When orthorhombic As2 O12 P1 Y3 (C222, orthorhombic) is calculated with DFT (PBEsol) (remark: doubtful), the hole mass (harmonic mean over directions) is 5.557 m_e. When fluorite-type platinum dialuminide is calculated with MACE-MPA-0 (machine-learned potential), the energy of formation is -0.9 eV/atom. Experimentally, it has a formation enthalpy of -252 kJ/mol (quoted from the de Boer and Pretorius compilations). We ran DFT-LDA on monoclinic K1 Na1 Pb4 Rb2 Sb4 (Cm, monoclinic) (remark: doubtful: it includes the strain energy of another functional's geometry) and found that its energy of formation is -0.3 eV/atom. We ran r2SCAN meta-GGA on Ca2Co2BC (Imma) and found that its mean distance from B to its 4 nearest neighbours is 1.984 Å.